ordered AlAs₀.₅Sb₀.₅ in P4̄m2, #115 (P = 3 GPa) was studied in DFT (PBEsol), where its lowest optical phonon frequency at Γ (imaginary shown as negative) equals 64.42 1/cm, its Tr(κ_L)/3 at 300 K equals 32.69 W/mK, its κ_lat ⊥ c at 300 K equals 34.35 W/mK, its c-axis lattice thermal conductivity at 300 K equals 29.37 W/mK and its Tr(κ_L)/3 at 300 K with zero isotopic mass variance equals 33.20 W/mK.
In the lab, unstrained Cu2O (Pn-3m) shows a volume of 12.96 Å³/atom (diffraction). Cu2O in Pn-3m (+1% uniaxial strain along [001]) was studied in r2SCAN meta-GGA, where its atomic volume equals 13 Å3/atom.
NaCl-type BaTe (-1% equibiaxial strain in (001)) was studied in r2SCAN meta-GGA, where its directionally averaged hole effective mass (harmonic mean) equals 0.424 mₑ, its energy difference ΔE with respect to the unstrained lattice equals 2.414 meV atom⁻¹ and its ⟨σ_∥⟩ (tension positive) equals -0.853 GPa.
Within DFT (PBEsol), TiTaRe2 in P4mm is found to have a density of 16.21 g/cm^3, an average nearest-neighbor distance ⟨d_NN⟩ of 2.699 Å, a cell parameter a of 3.119 Å, a c-axis lattice parameter of 6.329 Å and a mean first-shell distance at the Re site of 2.818 Å.
As measured, GaP (F-43m) has an electron mass of 0.25 m_e (n-type, cyclotron mass, B along [100], pulsed-field cyclotron resonance). zinc-blende GaP in F-43m (-2.25% biaxial strain in the (001) plane) was studied in DFT (PBE), where its average electron effective mass equals 0.32 mₑ.
Within DFT (PBEsol), delafossite LaCuO2 in R-3m is found to have a computed E_g of 2.4 eV.
Within DFT (PBEsol), V₂CN in P3m1, #156 (at the lattice parameters of Nb₂CN) (remark: doubtful) is found to have a spin polarization ratio near the Fermi energy of 12.61 %, a maximum site-projected spin moment of 1.062 μ_B, a bare in-plane plasma frequency ω_p,ab of 2.948 eV, a c-axis unscreened plasma energy of 3.760 eV, a resistivity–mean free path product in the basal plane of 13.94 10⁻¹⁶ Ω m² and a ρ_0λ along c of 8.264 10⁻¹⁶ Ω m².
Measurements on La (Fm-3m) at ambient pressure find a volume of 37.03 Å³/atom (diffraction). hexagonal close-packed La (P = 2 GPa) was studied in MACE-MPA-0 (machine-learned potential), where its atomic volume equals 35 Å3/atom.
Experiment gives unstrained Pd (fcc, Fm-3m) a resistivity of 10.8 μΩ cm (273 K). Within DFT (PBEsol), fcc Pd (+1.5% equibiaxial strain in (001)) is found to have a resistivity ρ at 300 K of 8 uOhm cm.
CaSn in Cmcm, #63 was studied in DFT-LDA, where its atomic volume equals 28 Å3/atom.
Measurements on LiBr (NaCl structure, Fm-3m) at ambient pressure find a band gap of 7.6 eV. Within r2SCAN meta-GGA, rock salt LiBr in Fm3̄m, #225 (P = 10 GPa) is found to have a computed E_g of 6.4 eV.
cubic ReO₃ was studied in SevenNet-0 (machine-learned potential) (remark: without LO-TO splitting), where its top zone-centre optical mode equals 596 1/cm.
Within r2SCAN meta-GGA, rock salt ZrC (+0.75% equibiaxial strain in (001)) is found to have an energy difference ΔE with respect to the unstrained lattice of 2.379 meV atom⁻¹ and a ⟨σ_∥⟩ (tension positive) of 3.812 GPa.
When BN (phase not stated) is measured, the band gap is 6.4 eV (300 K, indirect). Within HSE06 hybrid DFT, BN in Fmm2, #42 is found to have a computed E_g of 4.7 eV.
When Ta2C (P-3m1) is measured, the formation enthalpy is -210 kJ/mol, or -0.72 eV/atom (298.15 K). alpha-Ta₂C in P3̄m1, #164 was studied in DFT (PBEsol), where its E_f equals -0.7 eV per atom.
hcp Re in P63/mmc (+3% biaxial strain in the (10-10) plane, other dimensions held) was studied in DFT (PBEsol), where its lowest optical phonon frequency at Γ (imaginary shown as negative) equals -40.08 1/cm.
211 MAX phase V₂AlC (P = 12 GPa) was studied in DFT-LDA, where its atomic volume equals 11 Å3/atom.
B2 PdCu in Pm-3m (at 20 GPa) was studied in DFT (PBE) (remark: doubtful), where its DOS within ~0.2 eV of E_F equals 0.642 states/eV per atom.
In the lab, CsCl (CsCl structure, Pm-3m) shows a longitudinal speed of sound of 2.839 km/s (polycrystal, derived from elastic constants and density, VRH average). In the lab, CsCl (CsCl type, Pm-3m) shows a transverse speed of sound of 1.586 km/s (298 K, Hill average from single-crystal constants, ultrasonic pulse). In the lab, CsCl (Pm-3m) shows a Debye temperature of 175 K. In the lab, CsCl (cubic, Pm-3m) shows a Poisson's ratio of 0.27 (polycrystal, 293 K). rock-salt CsCl in Fm-3m was studied in DFT-LDA, where its Voigt-Reuss-Hill Poisson ratio ν_VRH equals 0.330, its longitudinal sound speed in the polycrystalline material equals 2.836 km/s, its shear sound speed (polycrystalline) equals 1.428 km/s and its Θ_D (elastic) equals 141.8 K.
Measurements on Pt (Fm-3m) find a longitudinal speed of sound of 3.96 km/s (298 K), a transverse speed of sound of 1690 m/s (fcc) and a Debye temperature of 240 K (fcc). Pt in Fm3̄m, #225 was studied in PET-MAD-S 1.6 (machine-learned potential), where its longitudinal sound speed in the polycrystalline material equals 3.473 km/s, its shear sound speed (polycrystalline) equals 1.175 km/s and its Θ_D (elastic) equals 159.8 K.
Measurements on V2C (P-3m1) find a density of 5.75 g/cm³ (Mo2C type, x-ray) and a = 2.9, c = 4.587 Å (Mo2C type). V2C in P-3m1 was studied in DFT (PBEsol), where its density equals 5.964 g/cm^3, its average nearest-neighbor distance ⟨d_NN⟩ equals 2.004 Å, its cell parameter a equals 2.859 Å, its c-axis lattice parameter equals 4.479 Å and its ⟨d⟩ from the V site to its 3 NNs equals 2.004 Å.
RuCuAl₂ in P4/mmm, #123 was studied in r2SCAN+SOC, where its atomic volume equals 13 Å3/atom.
Ta₂Si in I4/mcm, #140 was studied in DFT (PBE), where its DOS within ~0.2 eV of E_F equals 0.545 states/eV per atom.
When InGaO3 (P63/mmc) at ambient pressure is measured, a = 3.31, c = 12.039 Å (database record of J. Inorg. Nucl. Chem. 30). Within DFT (PBEsol), InGaO₃ II (P = 9 GPa) is found to have a cell parameter a of 3.282 Å, a c-axis lattice parameter of 11.88 Å, a density of 6.970 g/cm^3, an average nearest-neighbor distance ⟨d_NN⟩ of 1.962 Å, a shortest O nearest-neighbour distance of 1.895 Å and a longest center-to-vertex distance in the O coordination polyhedron of 2.161 Å.